Calculations on InMgSb (Pnma, no. 62) with r2SCAN and r2SCAN+rVV10 yield a static dielectric constant of 56.9.

In the lab, Ba3NiNb2O9 (P-3m1) shows a static permittivity of 31.2 (polycrystal, microwave permittivity). Calculations on Ba3NiNb2O9 (P-3m1) with r2SCAN+U and HSE06 yield a static dielectric constant of 34.2.

With r2SCAN and r2SCAN+rVV10, we obtain for GeSbP (Pm) a static dielectric constant of 17.3.

Calculations on AsGa<sub>3</sub>SeTe<sub>2</sub> (Cm, no. 8) with r2SCAN and r2SCAN+rVV10 yield a static dielectric constant of 12.4.

Calculations on Cu<sub>2</sub>GaInTe<sub>4</sub> (I-42m, no. 121) with r2SCAN and r2SCAN+rVV10 yield a static dielectric constant of 14.2.

With r2SCAN meta-GGA, we obtain for ClDyS (P2<sub>1</sub>/c, no. 14) a static dielectric constant of 10.6.

With r2SCAN and r2SCAN+rVV10, we obtain for As<sub>2</sub>Sr<sub>3</sub> (Pnma, no. 62) a static dielectric constant of 16.5.

With r2SCAN meta-GGA, we obtain for Cu<sub>2</sub>Se<sub>4</sub>SiZn (Pmn2<sub>1</sub>, no. 31) a static dielectric constant of 10.1.

With r2SCAN and r2SCAN+rVV10, we obtain for GeSe<sub>2</sub>Sr (Pmc2<sub>1</sub>, no. 26) a static dielectric constant of 22.4.

With r2SCAN and HSE06, we obtain for IrO<sub>6</sub>SnSr<sub>2</sub> (P2<sub>1</sub>/c, no. 14) a static dielectric constant of 15.2.

Calculations on Ba<sub>2</sub>Bi<sub>2</sub>O<sub>2</sub>Se<sub>3</sub> (C2/m, no. 12) with r2SCAN and r2SCAN+rVV10 yield a static dielectric constant of 39.2.

With r2SCAN meta-GGA, we obtain for CaF<sub>4</sub>Mg (C2/c, no. 15) a static dielectric constant of 7.0.